Calculated properties

Compound & Space group & Case & Functional & Cell volume per atom [Å3/atom] & measured \\
\hline
trigonal Hf3S5Se3Ti & P3m1, trigonal & - & rVV10 & 23.1 & - \\
tetragonal Hf3O8Ti & I-42m, tetragonal & -1.2% uniaxial strain along [110] & PET-MAD-S 1.6 (machine-learned potential) & 10.9 & - \\
hexagonal SZn & P63mc, hexagonal & - & Stillinger-Weber (force field) & 19.8 & SZn (4-layer polytype, P63mc): volume = 19.81 Å³/atom (diffraction) \\
tetragonal GeN8Si5 & I-4, tetragonal & - & SevenNet-l3i5 (machine-learned potential) & 10.0 & - \\
MoVC2 & P63mc & at 6 GPa & PET-OMat-S (machine-learned potential) & 10.8 & - \\
trigonal Cd2Pb2S3Se & P3m1, trigonal & - & rev-vdW-DF2 & 31.4 & - \\
Ti3TaNb4Ru8 & P4mm & - & PET-OMat-S (machine-learned potential) & 15.5 & - \\
orthorhombic GeMoSiZr & Pmmm, orthorhombic & - & PBEsol & 16.2 & - \\
monoclinic S3SiZn & Cc, monoclinic & +1.5% uniaxial strain along [001] & SevenNet-l3i5 (machine-learned potential) & 21.9 & - \\
orthorhombic AsIn4P3 & Amm2, orthorhombic & - & GFN1-xTB (tight binding) & 26.9 & - \\
orthorhombic Co2InNi & Cmmm, orthorhombic & - & PBE & 13.5 & - \\
β-tin Si & I41/amd & -1% biaxial strain in the (001) plane & PBEsol & 14.8 & unstrained Si (Fd-3m): volume = 20.02 Å³/atom (298 K, diffraction) \\